DFT results

1. W2Ir9Ni (space group P4/mmm), neutral Ir-on-Ni antisite, 48-atom cell: r2SCAN+rVV10 DOS within ~0.4 eV of EF 0.682 states/eV per atom
2. SrIrIn2 (space group Cmcm), Ba substituting for Sr, 1 in 8: HISS DOS within ~0.4 eV of EF 0.385 states/eV per atom
3. Mg5Rh6Bi (space group C2/m), neutral antisite magnesium on the rhodium sublattice (8-fold site), supercell of 36 atoms: AM05 DOS within ~0.4 eV of EF 0.304 states/eV per atom
4. Ba2SrRuO6 (space group R-3): r2SCAN (remark: not the ground state) DOS within ~0.4 eV of EF 0.349 states/eV per atom, spin polarization near the Fermi level 98.74 %, max. atomic spin moment ms 1.412 Bohr magnetons
5. hafnium trialuminide (HfAl3) (space group Fmmm): HSE06 DOS within ~0.4 eV of EF 0.259 states/eV per atom
6. epsilon-dititanium nitride, cerium incorporated on the titanium sublattice, x_Ce = 6.25%: r2SCAN+D3(BJ)-ATM DOS within ~0.4 eV of EF 0.620 states/eV per atom
7. ScAg4 (space group I4/m), Pb substituting for Ag, 6.25% Pb: LDA DOS within ~0.4 eV of EF 0.362 states/eV per atom
8. Ca3LaPt8 (space group P3m1), neutral calcium vacancy defect (next to 4 Ca and 12 Pt), supercell of 36 atoms: PBEsol DOS within ~0.4 eV of EF 0.584 states/eV per atom
9. TaW3S7Te (space group P1), Cl substituting for S (site 3 of 7), 1 in 14: HSE06+D3(BJ) DOS within ~0.4 eV of EF 0.158 states/eV per atom
10. Y4In2O (space group I4/mmm), neutral antisite yttrium on the indium sublattice, supercell of 35 atoms: LDA DOS within ~0.4 eV of EF 0.723 states/eV per atom
11. Bi4As3 (space group R-3m), neutral bismuth vacancy defect (6-fold site), supercell of 28 atoms: HSE06 DOS within ~0.4 eV of EF 0.444 states/eV per atom
12. CuTiGe (space group Pnma), arsenic incorporated on the germanium sublattice, x_As = 25%: PBEsol DOS within ~0.4 eV of EF 0.640 states/eV per atom
13. D03 Fe3Ge: rMS-RPBEl DOS within ~0.4 eV of EF 0.871 states/eV per atom, spin polarization near the Fermi level -38.79 %, max. atomic spin moment ms 2.533 Bohr magnetons [observed: Fe3Ge (Pm-3m): ordered moment 2.2 μB (for Fe, by magnetisation measurements)]
14. Hf3RhCo2Al3 (space group P31m), neutral Hf vacancy, 27-atom cell: r2SCAN+rVV10 DOS within ~0.4 eV of EF 0.657 states/eV per atom
15. FePdSb4 (space group P2_1/c): optB88-vdW DOS within ~0.4 eV of EF 0.654 states/eV per atom
16. Au8Ag3In2 (space group Cmmm), neutral antisite gold on the silver sublattice (12-fold site), supercell of 26 atoms: r2SCAN+D4+SOC DOS within ~0.4 eV of EF 0.300 states/eV per atom
17. Ti8ZnSb2 (space group P-1), neutral titanium vacancy defect (site 2 of 4), supercell of 33 atoms: optB88-vdW (remark: doubtful: the average over energy may be far from the value at the Fermi level itself, and can even change the other way) DOS within ~0.4 eV of EF 1.191 states/eV per atom
18. Nb11CuO12 (space group I4/mmm): vdW-DF3-opt1 DOS within ~0.4 eV of EF 0.426 states/eV per atom
19. Pt5PdAg2 (space group C2/m), neutral palladium vacancy defect, supercell of 32 atoms: r2SCAN DOS within ~0.4 eV of EF 1.011 states/eV per atom
20. Si7C3 (space group I-4m2), neutral Si vacancy (site 2 of 4), 50-atom cell: GFN1-xTB (tight binding) DOS within ~0.4 eV of EF 0.047 states/eV per atom
21. Cu2In3 (space group P-3m1): r2SCAN DOS within ~0.4 eV of EF 0.333 states/eV per atom
22. WPtNi2 (space group I-4m2), neutral antisite nickel on the platinum sublattice, supercell of 36 atoms: r2SCAN DOS within ~0.4 eV of EF 0.637 states/eV per atom
23. PtCu6 (space group R-3), neutral copper vacancy defect, supercell of 28 atoms: r2SCAN DOS within ~0.4 eV of EF 0.310 states/eV per atom
24. TiMo3Si2C6 (space group P3m1): r2SCAN DOS within ~0.4 eV of EF 0.415 states/eV per atom